With LDA, we obtain for Co3LuB2 [No. 191] a lattice constant a of 4.846 Å and a lattice constant c of 2.947 Å. In experiments on it, a = 4.959, c = 3.035 Å (diffraction).
With vdW-DF2, we obtain for orthorhombic PtSi [Pnma] a lattice constant a of 6.052 Å, a lattice constant b of 3.715 Å and a lattice constant c of 6.130 Å. As measured, PtSi (Pnma) has a = 5.577 Å (diffraction, on the paper's own axes).
With BLYP, we obtain for CdCu2SiS4 [No. 31] a lattice constant a of 7.816 Å, a lattice constant b of 6.657 Å and a lattice constant c of 6.410 Å. Experiment gives it a = 7.6, b = 6.48, c = 6.25 Å (diffraction, on the paper's own axes).
With r²SCAN0, we obtain for rhombohedral CsGeI3 a lattice constant a of 8.428 Å and a lattice constant c of 10.896 Å. In the lab, it shows a = 8.358, c = 10.61 Å (293 K, diffraction).
Calculations on YFe3 [R-3m] with B3LYP yield a lattice constant a of 5.297 Å and a lattice constant c of 24.619 Å. Experimentally, it has a = 5.133, c = 24.6 Å (PuNi3 type).
With PBE, we obtain for LiF a lattice constant a of 4.068 Å. In the lab, it shows a = 4.02 Å.
With r²SCAN, we obtain for Bi4GeTe7 [No. 164] a lattice constant a of 4.383 Å and a lattice constant c of 25.077 Å. In experiments on it, a = 4.36 Å (GeSb4Te7 type, trigonal).
With r²SCANh, we obtain for ZnEr2BaO5 [No. 62] a lattice constant a of 12.203 Å, a lattice constant b of 5.651 Å and a lattice constant c of 6.985 Å. As measured, it has a = 12.298, b = 5.694, c = 7.045 Å (diffraction, on the paper's own axes).